Computed values

| crystal | space group | case | theory | result | lab value |
|---|---|---|---|---|---|
| Na6SbBi | P-6m2, no. 187 | - | DFT (PBEsol) | elastic constant C44 8.04 GPa | - |
| lithium scandate | P41212, no. 92 | - | MACE-MPA-0 (machine-learned potential) | elastic constant C44 21.55 GPa; Poisson's ratio (Hill average) 0.352 | - |
| AgCu2In | P3m1 | - | MACE-MPA-0 (machine-learned potential) | elastic constant C44 21.39 GPa; Poisson's ratio (Hill average) 0.410; longitudinal speed of sound in a polycrystal 3.337 km/s; transverse speed of sound in a polycrystal 1.304 km/s; elastic Debye temperature 171.4 K | - |
| In2TeSe | R3m | - | PBE+D3(BJ) | elastic constant C44 9.92 GPa; Poisson's ratio (Hill average) 0.275 | - |
| MnVAs2 | P-3m1, no. 164 | - | SevenNet-0 (machine-learned potential) | elastic constant C44 55.30 GPa; Poisson's ratio (Hill average) 0.355; longitudinal speed of sound in a polycrystal 4.279 km/s; transverse speed of sound in a polycrystal 2.030 km/s; elastic Debye temperature 269.2 K | - |
| Ga3As2Sb | P3m1, no. 156 | - | DFT-LDA | elastic constant C44 35.64 GPa; Poisson's ratio (Hill average) 0.254; Vickers hardness (empirical estimate) 5.828 GPa; longitudinal speed of sound in a polycrystal 4.604 km/s; transverse speed of sound in a polycrystal 2.643 km/s; elastic Debye temperature 302.6 K | - |
| Nb2S5 | I4/mmm, no. 139 | - | SevenNet-0 (machine-learned potential) | elastic constant C44 8.72 GPa | - |
| TaSi4C5 | P3m1, no. 156 | - | PET-OMat-S (machine-learned potential) | elastic constant C44 82.23 GPa; Poisson's ratio (Hill average) 0.247; longitudinal speed of sound in a polycrystal 8.299 km/s; transverse speed of sound in a polycrystal 4.810 km/s; elastic Debye temperature 709.4 K | - |
| InNbC2 | P63mc, no. 186 | - | PET-OMAD-S (machine-learned potential) | elastic constant C44 38.48 GPa; Poisson's ratio (Hill average) 0.370; longitudinal speed of sound in a polycrystal 5.568 km/s; transverse speed of sound in a polycrystal 2.527 km/s; elastic Debye temperature 343.3 K | - |
| Cd7Ge | P4/mmm | - | PET-OMat-S (machine-learned potential) | elastic constant C44 0.74 GPa; Poisson's ratio (Hill average) 0.463 | - |
| SnSi3 | P3m1, no. 156 | - | PET-OMat-S (machine-learned potential) | elastic constant C44 36.86 GPa | - |
| Ti3Co3GeSi2 | P-62m | - | MACE-MPA-0 (machine-learned potential) | elastic constant C44 115.8 GPa; Poisson's ratio (Hill average) 0.316; longitudinal speed of sound in a polycrystal 6.738 km/s; transverse speed of sound in a polycrystal 3.494 km/s; elastic Debye temperature 491.7 K | - |
| CdCl2-type nickel chloride | - | - | DFT-LDA | elastic constant C44 7.27 GPa; largest spin moment on one atom 1.366 μB; Poisson's ratio (Hill average) 0.300 | ordered moment = 2.11 μB (for Ni) |
| YAlN2 | P3m1, no. 156 | - | PET-OMAD-S (machine-learned potential) | elastic constant C44 14.70 GPa; Poisson's ratio (Hill average) 0.401; longitudinal speed of sound in a polycrystal 6.344 km/s; transverse speed of sound in a polycrystal 2.579 km/s; elastic Debye temperature 360.3 K | - |
| CeNiPdAl3 | P63/mmc, no. 194 | - | PET-OMat-S (machine-learned potential) | elastic constant C44 73.24 GPa; Poisson's ratio (Hill average) 0.250; longitudinal speed of sound in a polycrystal 5.575 km/s; transverse speed of sound in a polycrystal 3.220 km/s; elastic Debye temperature 411.7 K | - |
| tantalum carbide | P-62m, no. 189 | on the lattice of TaN | PET-OMat-S (machine-learned potential) | elastic constant C44 160.3 GPa | - |